{"formula": "hexagonal C2 Sb1 Sn1 Zr4", "sg": "P6̄m2", "case": "(112̄0) face, film 8.4 angstroms in thickness", "xc": "r2SCAN+SOC", "work function [eV]": 3.68}
{"formula": "rhombohedral Au1 Ba1 Mg1 Zn1", "sg": "R3m", "case": "(112̄0) face, film 4.7 angstroms in thickness", "xc": "HSE12s+SOC", "calculated band gap [eV]": 0.00}
{"formula": "monoclinic Ag2 Ge1 Te3", "sg": "Cc", "xc": "SevenNet-0 (machine-learned potential)", "bulk modulus [GPa]": 36}
{"formula": "orthorhombic Cr1 Mg1 S4 Sc1", "sg": "Imma", "case": "neutral Cr on the Mg site (Cr(Mg)), pure-element reservoirs, 28-atom supercell", "xc": "LAK", "remark": "doubtful: it includes the strain energy of another functional's geometry", "defect formation energy [eV]": 1.90}
{"formula": "trigonal Al1 Ge2 Mg1 Y1", "sg": "P3m1", "case": "(112̄0) face, film 8.5 angstroms in thickness", "xc": "LDA", "ionization potential [eV]": 3.97}
{"formula": "tetragonal As2 Ni7 Te1", "sg": "I4/mmm", "xc": "r2SCAN+rVV10", "calculated band gap [eV]": 0.00}
{"formula": "tetragonal Be3 O4 Zn1", "sg": "I4̄2m", "case": "(100) face, film 6.0 angstroms in thickness", "xc": "r2SCAN+D3(BJ)-ATM", "ionization potential [eV]": 6.82}
{"formula": "orthorhombic Au3 In4 Sb2", "sg": "Immm", "case": "(010) face, film 9.4 angstroms in thickness", "xc": "mBEEF", "work function [eV]": 4.63}
{"formula": "tetragonal Ir3 Rh2", "sg": "I4/mmm", "case": "(110) face, film 5.7 angstroms in thickness", "xc": "r²SCAN", "mean distance to the nearest neighbour [Å]": 2.635, "distance between the film's outermost nuclei [Å]": 3.700, "shortest distance between two atoms [Å]": 2.623}
{"formula": "Ga2AlP2Sb", "sg": "Cm", "case": "(010) surface, 8.0 Å film", "xc": "r²SCAN", "electron affinity [eV]": 4.08}
{"formula": "Ru2CoNi3Al6", "sg": "P4mm", "case": "neutral Al-on-Ni antisite (next to 8 Al, 5 Ni and 1 Ru), 48-atom cell", "xc": "GGA-PBEsol", "density of states within about 0.4 eV of the Fermi level [states/eV per atom]": 0.449}
{"formula": "tetragonal La2 O2 Sn3 Y4", "sg": "I4/mmm", "case": "(101) face, film 9.1 angstroms in thickness", "xc": "HSE", "remark": "doubtful: the gap is so narrow that the bands may be crossed or inverted", "calculated smallest direct gap [eV]": 0.029}
{"formula": "trigonal In3 O2 Y9", "sg": "P3̄m1", "case": "neutral missing Y atom (V(Y)) (14-fold site), periodic cell with 28 atoms", "xc": "vdW-DF-cx", "density of states within about 0.4 eV of the Fermi level [states/eV per atom]": 0.801}
{"formula": "Ti3B2", "sg": "P4/mbm", "case": "neutral B vacancy, 30-atom cell, B-rich", "xc": "GGA-PBEsol", "defect formation energy [eV]": 2.91}
{"formula": "tetragonal Br5 P1 Rb2", "sg": "I4mm", "xc": "GGA-PBEsol", "static permittivity": 8.8}
{"formula": "orthorhombic As3 Nb5 P3 Ta1", "sg": "Imm2", "case": "neutral P on the As site (P(As)) (site 3 of 3), periodic cell with 48 atoms", "xc": "HSE", "density of states within about 0.4 eV of the Fermi level [states/eV per atom]": 0.158}
{"formula": "LiTlZnSe2", "sg": "C2/m", "case": "(010) surface, 4.1 Å film", "xc": "GGA-PBEsol", "electron affinity [eV]": 2.83}
{"formula": "hexagonal lanthanum tribromide", "case": "O dopant on a Br site (O(Br)), 16.7% O-doped", "observed": "undoped LaBr3 (P63/m): band gap = 5.9 eV", "xc": "DD-RSH-CAM", "remark": "doubtful: a hybrid seldom loses a moment, so this one has probably kept a false state from its start", "calculated widest gap near the Fermi level [eV]": 3.747, "calculated gap between filled and empty levels [eV]": 0.000, "net spin moment of the cell [μB]": 0.000, "largest spin moment on one atom [μB]": 0.000}
{"formula": "monoclinic Ni6 Sc2 Si1", "sg": "C2/m", "case": "(001) face, film 10.7 angstroms in thickness", "xc": "r2SCAN+rVV10", "density of states within about 0.2 eV of the Fermi level [states/eV per atom]": 0.571}
{"formula": "V2WSi2", "case": "(100) film, about 10 Å thick (on the ordered crystal's own axes), with Nb for the outermost V", "xc": "rev-vdW-DF2", "density of states within about 0.2 eV of the Fermi level [states/eV per atom]": 0.694}
{"formula": "rhombohedral Al4 Co2 Ni1 Rh1", "sg": "R3̄m", "case": "Pb dopant on an Al site (Pb(Al)) (8-fold site), 25% Pb-doped", "xc": "optB86b-vdW", "density of states within about 0.4 eV of the Fermi level [states/eV per atom]": 0.610, "net spin moment of the cell [μB]": 0.001, "largest spin moment on one atom [μB]": 0.000}
{"formula": "cubic In2 N1 Sc6", "sg": "Fm3̄m", "case": "neutral missing Sc atom (V(Sc)), pure-element reservoirs, 36-atom supercell", "xc": "HSE", "remark": "doubtful: it includes the strain energy of another functional's geometry", "defect formation energy [eV]": 1.30}
{"formula": "orthorhombic F1 Pb3 Sr5", "sg": "Fmmm", "case": "neutral interstitial F (Fᵢ), periodic cell with 36 atoms", "xc": "r²SCAN", "largest shift of a host atom [Å]": 0.367}
{"formula": "orthorhombic Ga3 Ir1 La1", "sg": "Fmm2", "xc": "rMS-RPBEl", "volume [Å³ per atom]": 19.8}
{"formula": "graphite (carbon)", "sg": "P6₃/mmc", "case": "Co at a substitutional site (Co(C)) (site 1 of 2), 3.57% Co-doped", "xc": "AK13", "remark": "doubtful", "reflectance at 589 nm [%]": 25.78, "refractive index at 589 nm": 2.396, "extinction coefficient at 589 nm": 1.175, "refractive index at 193 nm": 0.678, "extinction coefficient at 193 nm": 0.958}
{"formula": "orthorhombic Ag3 P1 Te4", "sg": "Pmn2₁", "xc": "r2SCAN+SOC", "calculated band gap [eV]": 0.15}
{"formula": "Ba2NiGe", "sg": "R3m", "case": "(11-20) surface, 8.5 Å film", "xc": "rev-vdW-DF2", "remark": "doubtful: it includes the strain energy of another functional's geometry", "surface energy [J/m²]": 0.60}
{"formula": "tetragonal Al5 Pt4 Rh1", "sg": "P4/m", "case": "(110) face, film 19.1 angstroms in thickness", "xc": "r²SCAN", "calculated band gap [eV]": 0.00}
{"formula": "orthorhombic Mo1 Ni1 Ru2", "sg": "Imm2", "case": "(100) face, film 8.1 angstroms in thickness", "xc": "GGA-PBEsol", "work function [eV]": 4.49}
{"formula": "tetragonal Mg2 N1 Sn1 Y1", "sg": "P4/mmm", "case": "neutral missing Sn atom (V(Sn)), pure-element reservoirs, 30-atom supercell", "xc": "r2SCAN+D3(BJ)+SOC", "remark": "doubtful: it includes the strain energy of another functional's geometry", "defect formation energy [eV]": 3.61}
{"formula": "Y6IrO12", "sg": "R-3", "xc": "r2SCAN50", "calculated gap between filled and empty levels [eV]": 5.701, "largest spin moment on one atom [μB]": 1.450}
{"formula": "monoclinic ordered PbHf₀.₇₅Ti₀.₂₅O₃", "sg": "Pm", "xc": "GAM", "mean electronic relative permittivity": 5.759, "long-wavelength refractive index (mean over directions)": 2.400}